Calculated properties

crystal & space group & system & functional & remark & result & lab value \\
\hline
La2NiZnPb2 & P3m1 & - & DFT-r2SCAN & - & density 8.83 g/cm³; energy above competing phases 58 meV/atom; cohesive energy 3.83 eV/atom; states at Fermi level 0.08 per eV per atom & - \\
Pt5Y & P6/mmm, no. 191 & - & DFT-r2SCAN & - & volume 18.0 Å³ per atom & - \\
Ir2BiSbS2 & P21, no. 4 & - & r2SCAN+rVV10 & - & density 11.33 g/cm³; energy above competing phases 17 meV/atom; cohesive energy 4.91 eV/atom & - \\
CaLiN & F-43m, no. 216 & - & r2SCANh & - & calculated least direct gap 3.53 eV; density 2.43 g/cm³ & - \\
KAuS2 & Pmmm & no spin & DFT-r2SCAN & - & bulk modulus 30 GPa & - \\
olivine-type CoLiPO4 & - & - & r2SCANh & - & largest atomic moment 2.62 μB; magnetisation 0.00 T; lead of parallel spins over the best other order -7 meV per magnetic atom & ordered moment 3.54 μB (for Co, at a low temperature, by neutron diffraction, on a single crystal), saturation moment per atom 0.5143 μB (olivine, orthorhombic, along b, pulsed-field magnetization) \\
Be2CsH3Cl2 & P321, no. 150 & - & r2SCAN+rVV10 & - & formation energy -0.92 eV per atom & - \\
Ga2Mn2MgGe & P4/nmm, no. 129 & - & r2SCAN+rVV10 & - & magnetic moment 0.00 μB per atom & - \\
CuNaO & I4/mmm, no. 139 & - & DFT-HSE06 & - & formation energy -1.04 eV per atom & - \\
cubic perovskite RbMgF3 & Pm-3m & - & DFT-HSE06 & - & calculated least direct gap 9.73 eV & - \\
Cs2AsBrCl4 & I4mm, no. 107 & - & DFT-HSE06 & - & calculated least direct gap 4.06 eV & - \\
ScSmSb & I4/mmm, no. 139 & - & DFT-PBE & 4f moments left out & magnetic moment 0.00 μB per atom & - \\
FeO & Cccm, no. 66 & - & r2SCAN+U & - & volume 12.2 Å³ per atom & FeO (R-3m): volume 10.04 Å³/atom (12 K, diffraction) \\
Ni3Na2S4 & Immm, no. 71 & - & DFT-r2SCAN & - & formation energy -0.71 eV per atom & - \\
ZnCuIr2Tb2 & C2/m, no. 12 & - & DFT-r2SCAN & - & volume 17.4 Å³ per atom & - \\
Sc2Fe3CoO8 & Imm2, no. 44 & - & r2SCAN+U & - & bipolar splitting 1.35 eV & - \\